At the PET-OMAD-S (machine-learned potential) level, rhombohedral germanium monoselenide (remark: without LO-TO splitting) shows an ω_max(Γ) of 143 cm^-1. As measured, GeSe (gamma, hexagonal layered, P63mc) has a highest zone-centre phonon of 269 cm⁻¹ (Raman spectroscopy).

At the PET-OMat-S (machine-learned potential) level, trigonal Ni₂Pt [P-3m1] (remark: without LO-TO splitting) shows an ω_max(Γ) of 269 cm^-1.

According to PET-MAD-S 1.6 (machine-learned potential), rhombohedral AgInBr₂ [R3m] (remark: without LO-TO splitting) has an ω_max(Γ) of 135 cm^-1.

According to Stillinger-Weber (force field), ZnHgSTe [Pmm2] (remark: without LO-TO splitting) has an ω_max(Γ) of 419 cm^-1.

At the SevenNet-l3i5 (machine-learned potential) level, orthorhombic GeBi₂Se₂Te₂ [Imm2] (remark: without LO-TO splitting) shows an ω_max(Γ) of 165 cm^-1.

According to SevenNet-l3i5 (machine-learned potential), MnFePt3Ni3 [P-4m2] (remark: without LO-TO splitting) has an ω_max(Γ) of 269 cm^-1.

According to LDA, zinc-blende Si₀.₅Ge₀.₅ [F-43m] (remark: without LO-TO splitting) has an ω_max(Γ) of 409 cm^-1. In the lab, Si0.5Ge0.5 (diamond-type random alloy, Fd-3m) shows a highest zone-centre phonon of 490 cm⁻¹ (film, 300 K, Raman scattering).

At the PBE level, tetragonal Al₂CoMo [P4/mmm] (remark: without LO-TO splitting) shows an ω_max(Γ) of 361 cm^-1.